MnMoO3F3 (P1)
functional: r²SCAN+U
bulk modulus B: 33 GPa

Ac2NiMnO6 (R-3)
functional: r²SCAN+U
mean atomic volume: 12.2 Å³ per atom

LuHfC (P3m1)
functional: r²SCAN
mean atomic volume: 18.0 Å³ per atom

MnNbWO6 (P42nm)
functional: r²SCAN+U
total magnetic moment per atom: 0.00 Bohr magnetons per atom

strontium carbonate (SrCO3) (R3m)
functional: r²SCAN
mean atomic volume: 12.8 Å³ per atom
experiment: SrCO3 (Pnma): volume = 12.76 Å³/atom (diffraction)

GdMgPtPb (F-43m)
functional: r²SCAN+rVV10
maximum local magnetic moment: 7.09 μB
magnetization: 0.00 T
spin polarization ratio at the Fermi energy (absolute value): 0.0 %
magnetic energy difference ΔE = E_other − EFM (lowest-energy other order): -5.5 meV per magnetic atom

Li5Ta3S10 (C2/m)
functional: r²SCAN
crystallographic density Dx: 4.36 g/cm3
ΔE vs. competing phases: 29 meV/atom
cohesive energy: 4.65 eV/atom
DOS at the Fermi level: 0.06 per eV per atom

NaLaFeO4 (P4/nmm)
functional: r²SCAN+U
formation energy per atom: -2.33 eV/atom

lithium magnesium germanate (Li2MgGeO4) (Pmn21)
functional: GGA-PBE
mean atomic volume: 11.2 Å³ per atom

Tl3Al2F9 (P-3m1)
functional: r²SCAN
crystallographic density Dx: 6.64 g/cm3
ΔE vs. competing phases: 83 meV/atom
cohesive energy: 4.51 eV/atom

RbCuCl4 (C2/c)
functional: r²SCAN+rVV10
mean atomic volume: 25.6 Å³ per atom

TaRhPt (Imm2)
functional: r²SCAN
total magnetic moment per atom: 0.00 Bohr magnetons per atom

InAlN2 (I-42d)
functional: r²SCAN
formation energy per atom: -0.83 eV/atom

SrZn2 (P4/nmm)
functional: r²SCAN
mean atomic volume: 24.7 Å³ per atom
experiment: SrZn2 (Imma): volume = 24.28 Å³/atom (diffraction)

2H-molybdenum diselenide
functional: r²SCAN+D4
formation energy per atom: -0.75 eV/atom
experiment: formation enthalpy = -234.2 kJ/mol, or -0.8091 eV/atom (powder, 298.15 K, fluorine-combustion calorimetry)

CuFeOF3 (P21)
functional: r²SCAN+rVV10
total magnetic moment per atom: 0.00 Bohr magnetons per atom

rubidium telluride (Rb2Te) (P63/mmc)
functional: r²SCAN
mean atomic volume: 42.8 Å³ per atom

KTiF4 (P4/mmm)
functional: HSE06+D3
formation energy per atom: -3.39 eV/atom

CoFeCrO4 (Imma)
functional: r²SCAN+U
crystallographic density Dx: 5.17 g/cm3

TlLaTe2 (R-3m)
functional: r²SCAN+rVV10
formation energy per atom: -1.32 eV/atom

CsMgPtF5 (Imma)
functional: HSE06
calculated minimum direct energy gap: 3.07 eV

SrAg2In3 (P6/mmm)
functional: r²SCAN
total magnetic moment per atom: 0.00 Bohr magnetons per atom

carbonyl sulfide (COS) (R3m)
functional: r²SCAN+D4
crystallographic density Dx: 1.58 g/cm3
ΔE vs. competing phases: 158 meV/atom

Cu3Au2O6 (C2)
functional: a test of r²SCAN's magnetic order (no splitting calculated)
mean altermagnetic spin-splitting energy calculated with the HSE06 hybrid functional: 0.000 eV